Calculated properties

r2SCAN meta-GGA gives GaAlN2 (space group Pmc21) (-3% uniaxial strain along [010]) a calculated minimum direct band gap of 3.558 eV.

PBEsol0 predicts that ordered W₀.₅Mo₀.₅Se₂ (space group P6̄m2) has a calculated minimum direct band gap of 2.358 eV. Experimentally, W0.5Mo0.5Se2 (alloy, P63/mmc) has a smallest direct gap of 1.56 eV (optical absorption at room temperature).

HSE06 hybrid DFT predicts that cubic PbHfO3 (space group Pm-3m) has a calculated minimum direct band gap of 3.533 eV. Measurements on PbHfO3 (perovskite, Pbam) find a band gap of 3.4 eV (optical measurement).

HSE06@PBE gives MgSnO2 (space group P4mm) (at 4 GPa) a calculated minimum direct band gap of 2.469 eV.